Simulation summary

In the lab, InS (Pnnm) shows a volume of 23.29 Å³/atom (diffraction). At the rev-vdW-DF2 level, indium monosulfide (space group Fm-3m, cubic) shows a volume of 22.6 A^3/atom.

At the r2SCAN+rVV10 level, ScCu4Ga (space group F-43m, cubic) shows a volume of 13.4 A^3/atom.

According to HSE, CaPtFeSi2 (space group I-4m2, tetragonal) has a volume of 16.0 A^3/atom.

At the r²SCAN level, Li2SnGeSe2S2 (space group Cm, monoclinic) shows a volume of 23.2 A^3/atom.